Calculated properties

revTPSS run on Sr2CrReO6 (Fm-3m) (remark: doubtful) finished: calculated band gap = 0.0 eV [lab value: Sr2CrReO6 (Fm-3m): band gap = 0.21 eV (film, optical absorption and electrical transport)]
PBE+D3(BJ) run on PtSe2 (P-3m1), on the lattice of PtS2 finished: density of states within about 0.2 eV of the Fermi level = 0.286 states/eV per atom, mean Fermi velocity = 5.417 10⁵ m/s
GLLB-SC run on KInTe2 (I4/mcm), +3% biaxial strain in the (110) plane finished: mean electron mass = 0.37 electron masses
DFT-r2SCAN run on Ta2NbC3 (Immm) finished: density of states within about 0.2 eV of the Fermi level = 0.304 states/eV per atom